First-principles data

Calculations on Al2Ca6O (C2/m) with r2SCAN yield a V/N of 27 Å3/atom. With r2SCAN, we obtain for Li2MgPaS4 (I-4m2) a V/N of 20 Å3/atom. Calculations on Ca8N5 (F-43m) with r2SCAN yield a V/N of 20 Å3/atom. Calculations on O12Y6Zr (R-3) with r2SCAN yield a V/N of 14 Å3/atom. Calculations on O4Sr2V (C2/m) with r2SCAN+U yield a V/N of 13 Å3/atom. In experiments on O4Sr2V (I4/mmm), the volume is 13.22 Å³/atom (diffraction). With r2SCAN, we obtain for O8Sr6Ta (Fm-3m) a V/N of 18 Å3/atom. With r2SCAN+rVV10, we obtain for a random alloy of Ge0.938Pd0.062S (Pnma) (remark: The cell didn't keep the structure that is given, since its layers have bonded to each other (one Pd-S contact between them has closed from 3.23 to 2.46 Å), so its values are those of a distorted form) a V/N of 21 Å3/atom. Calculations on antimony sulfide bromide (Pnma) with revTPSS yield a V/N of 28 Å3/atom. In the lab, SbSBr (Pnma) shows a volume of 26.75 Å³/atom (diffraction). Calculations on CsF6Po (R-3m) with r2SCAN yield a V/N of 20 Å3/atom. With r2SCAN, we obtain for Ca4N4Ta (P-1) a V/N of 17 Å3/atom. Calculations on Ba5F2N4Nb (Amm2) with r2SCAN yield a V/N of 22 Å3/atom. With revTPSS, we obtain for Swarts reagent (Ama2) a V/N of 18 Å3/atom. Measurements on it find a volume of 16.76 Å³/atom (diffraction).